First-principles data

## MnRu2Si (space group Fm-3m), on the lattice of MnFe2Si
GGA-PBEsol results
mean distance to the nearest neighbour: 2.391 Å
mean distance from the Ru site to its 8 nearest neighbours: 2.391 Å

## cubic CaTiO3
HSE results
theoretical smallest direct gap: 3.881 eV
experiment: CaTiO3 (orthorhombic perovskite, Pnma): smallest direct gap = 3.5 eV (Gamma-Gamma, approximate)

## Th2In (space group I4/mcm)
r²SCAN results
volume: 30.8 Å³ per atom

## TaWCo6 (space group P4/mmm), +0.8% biaxial strain in the (001) plane
EAM (force field) results
volume: 12.3 Å³ per atom

## hexagonal diamond Si (space group P6_3/mmc), +1% strain along [1-100], no Poisson relaxation
DFT-LDA results
theoretical band gap: 0.27 eV
experiment: unstrained Si (4-layer polytype, P63/mmc): band gap = 1.2 eV (optical transmission)

## GaAl2 (space group P-3m1)
GGA-PBEsol results
density of states within about 0.2 eV of the Fermi level: 0.382 states/eV per atom
mean Fermi velocity: 14.42 10⁵ m/s

## gamma-LiAlO2
rigid-ion Morse (force field) results
shear modulus (Hill average): 21.77 GPa
Young's modulus (Hill average): 61.76 GPa
elastic constant C11: 119.6 GPa
elastic constant C12: 117.5 GPa
elastic constant C13: 124.8 GPa
elastic constant C33: 236.8 GPa

## pyrite-type OsSe2, biaxial ε∥ = -3.6%, (001) plane
GGA-PBEsol results
volume: 16.5 Å³ per atom
experiment: unstrained OsSe2 (Pa-3): volume = 17.52 Å³/atom (diffraction)

## Rb2CrF6 (space group Fm-3m), biaxial ε∥ = +2%, (001) plane
GGA-PBEsol results
density: 3.620 g/cm³
mean distance to the nearest neighbour: 2.092 Å
shortest distance from Rb to its first shell of neighbours: 3.010 Å
longest distance from Rb to its first shell of neighbours: 3.064 Å
strain normal to the (001) plane: -2.168 %

## Ge4SSe2Te (space group Pm), +0.5% uniaxial strain along [010]
DFT-LDA results
hole mass (harmonic mean over directions): 0.534 m_e

## Sn5GeSi4 (space group R3m), biaxial ε∥ = -1%, (11-20) plane
PET-MAD-S 1.6 (machine-learned potential) results
energy relative to the unstrained cell: 1.961 meV/atom
mean in-plane stress, positive in tension: -1.135 GPa

## ScGaN2 (space group P3m1), biaxial ε∥ = +3%, (11-20) plane
GGA-PBE results
volume: 13.7 Å³ per atom